Simulation summary

Crystal, Symmetry, Case, Functional, Remark, Result, measured
Ta2Nb4Mn6Ni, R-3m, -, DFT-PBE, -, net moment 0.00 μB per atom, -
PbZrO3, Amm2, +1.5% biaxial strain in the (100) plane, PET-MAD-S 1.6 (machine-learned potential), -, volume 14.9 Å³ per atom, unstrained PbZrO3 (Amm2): volume 14.36 Å³/atom (diffraction)
beta-tridymite SiO2, P63/mmc, -1.6% biaxial strain in the (10-10) plane, DFT-PBE, doubtful, hole mass (harmonic mean over directions) 1.534 m_e, -
Li2BiNbO6, R3, -, PET-OMAD-S (machine-learned potential), without LO-TO splitting, top optical phonon 751 cm⁻¹, -
SnSiO4, Cmmm, uniaxial strain ε = +0.5% along [100], DFT-r2SCAN, -, volume 9.9 Å³ per atom, -
SnZrO3, Pm-3m, -, DFT-PBEsol, -, bulk modulus 171 GPa, -
CrMnTe2, Pmma, initial structure Pmc2_1, DFT (LDA), -, net moment 1.71 μB per atom, -
Ge2SiC, P-4m2, "biaxial ε_∥ = +2%, (100) plane", GFN1-xTB (tight binding), -, "density of states within about 0.2 eV of the Fermi level 0.123 states/eV per atom; energy relative to the unstrained cell 7.656 meV/atom; mean in-plane stress, positive in tension 3.341 GPa", -
W4Mo3, C2/m, -, PET-OMat-S (machine-learned potential), -, energy of formation -0.01 eV per atom, -
MnP-type iron monophosphide, Pnma, "biaxial ε_∥ = +2%, (001) plane", PET-OMat-S (machine-learned potential), not the ground state, volume 11.6 Å³ per atom, unstrained FeP (Pnma): volume 11.80 Å³/atom (diffraction)
perovskite potassium nickel trifluoride, -, "biaxial ε_∥ = +1.5%, (001) plane", DFT-PBE, not the ground state, net moment 0.40 μB per atom, -
Nb2V2CN3, Cm, -, DFT-PBE, -, lattice constant a 10.11 Å; lattice constant b 3.057 Å; lattice constant c 5.291 Å; density 7.054 g/cm³; mean distance to the nearest neighbour 2.056 Å; β of the conventional cell 100.4 °, -
Ta6ZrSiC4, P-6m2, -, MACE-MPA-0 (machine-learned potential), -, shear modulus (Hill average) 75.30 GPa; Young's modulus (Hill average) 204.7 GPa; elastic constant C11 386.0 GPa; elastic constant C12 188.5 GPa; elastic constant C13 171.8 GPa; elastic constant C33 352.9 GPa, -
CoGe (cobalt monogermanide), Pm-3m, using the RuGe cell parameters, DFT-HSE06, -, largest spin moment on one atom 1.423 μB, -
Ga2AlPAs2, I-4m2, -, PBEsol+D3(BJ), doubtful, mean electron mass 0.36 electron masses, -
NiRu, R-3m, "+3.6% biaxial strain in the (0001) plane, other dimensions held", DFT-PBE, -, "density of states within about 0.2 eV of the Fermi level 1.637 states/eV per atom; mean Fermi velocity 2.830 10⁵ m/s; energy relative to the unstrained cell 57.11 meV/atom; mean in-plane stress, positive in tension 17.94 GPa", -